ordered Hg0.5Cd0.5S0.5Te0.5 in No. 156; DFT-LDA; lowest q = 0 optical phonon frequency ν_opt (minus sign if imaginary) 22.23 cm⁻¹
WSiC2 in No. 186; PET-OMat-S (machine-learned potential); Hill shear modulus 88.16 GPa; aggregate Young's modulus Y (VRH) 232.8 GPa; elastic constant C11 346.1 GPa; elastic constant C12 200.7 GPa; elastic constant C13 91.91 GPa; elastic constant C33 480.7 GPa
Ni6FeMn in No. 123; GGA-PBE; net spin moment 1.2 Bohr magnetons per atom
TiSi4C5 in R3m; PET-MAD-S 1.6 (machine-learned potential); B0 197 GPa
Co2MoTi in No. 225; revPBE; net spin moment 0.9 Bohr magnetons per atom
MgZnO2 in P-4m2, at 4 GPa; rSCAN; calculated lowest direct band-gap energy E_dir 2.603 eV [experimental value: MgZnO2 (alloy, P63mc): band gap = 4.5 eV (film)]
MoN in No. 194, (0001) biaxial strain, ε = +0.8%; DFT-LDA; electronic DOS in a window of about ±0.2 eV centered on the Fermi energy 0.387 states/eV per atom
CoFe7 in No. 229, (001) biaxial strain, ε = +1.2%; PET-OMat-S (machine-learned potential); total energy per atom referenced to zero strain 2.577 meV/atom; mean biaxial stress (tension positive) 2.944 GPa
CoPdNi6 in P4/mmm; PET-OMat-S (machine-learned potential); V/N 11 Å^3/atom
SbBr3 in No. 148; PBE+D3(BJ); εs 15 [experimental value: SbBr3 (phase not stated): static permittivity = 5.1 (293 K)]
NaSbSeTe, sheet, +2.4% uniaxial strain along a shortest lattice vector, other dimensions held; rev-vdW-DF2; IP 5.2 eV
TaLaN2F2 in No. 36; GGA-PBE; longest center-to-vertex distance in the La coordination polyhedron 2.693 Å
Bi2O2Se in No. 139, +1.5% [001] uniaxial strain; GGA-PBEsol; lowest q = 0 optical phonon frequency ν_opt (minus sign if imaginary) 56.59 cm⁻¹
Mg5ZnO6 in P-3m1; r²SCAN; reciprocal of the direction-averaged inverse hole effective mass 1.759 m_e
NbWCo6 in P-6m2, +1.2% biaxial strain in the (0001) plane; GGA-PBEsol; V/N 11 Å^3/atom
ordered AlAs0.5Sb0.5 in No. 160; DFT-LDA (remark: doubtful: it includes the strain energy of another functional's geometry); formation energy per atom -0.3 eV atom⁻¹
ordered CaSe0.75Te0.25 in No. 8; GGA-PBEsol; density 3.003 g cm⁻³; nearest-neighbor distance averaged over all atoms 2.836 Å; length of lattice vector a 15.57 Å; lattice constant b 4.688 Å; cell parameter along the c axis 8.089 Å; cell angle beta (conventional cell) 100.5 °
Ni2Pt3PdFe2 in No. 65; SevenNet-0 (machine-learned potential); formation energy per atom -0.1 eV atom⁻¹
TiHfPbMgO6 in No. 216; HSE; calculated lowest direct band-gap energy E_dir 3.116 eV
ordered Al0.5Ga1.5O3 in No. 8; PW91; reciprocal of the direction-averaged inverse hole effective mass 3.402 m_e
CuCoFe2 in No. 10, +3.6% (001) biaxial strain, out-of-plane dimension fixed; GGA-PBE; net spin moment 1.8 Bohr magnetons per atom
hexagonal diamond Si; GGA-PBE; Hill shear modulus 64.06 GPa; aggregate Young's modulus Y (VRH) 154.6 GPa; elastic constant C11 183.6 GPa; elastic constant C12 46.63 GPa; elastic constant C13 30.79 GPa [experimental value: Si (Fd-3m): shear modulus = 68.9 GPa, Young's modulus = 169 GPa (single crystal, bulk crystal)]
MgZnPI, sheet, +3% uniaxial strain in its plane, at right angles to a shortest lattice vector, other dimensions held; DFT-LDA; nearest-neighbor distance averaged over all atoms 2.483 Å; thickness between the outermost atoms 4.017 Å; shortest center-to-vertex distance in the I coordination polyhedron 2.854 Å; longest center-to-vertex distance in the I coordination polyhedron 2.865 Å
O3-NiNaO2 in No. 166, 5 GPa; MACE-MPA-0 (machine-learned potential); V/N 10 Å^3/atom [experimental value: NiNaO2 (C2/m) at ambient pressure: volume = 9.98 Å³/atom (diffraction)]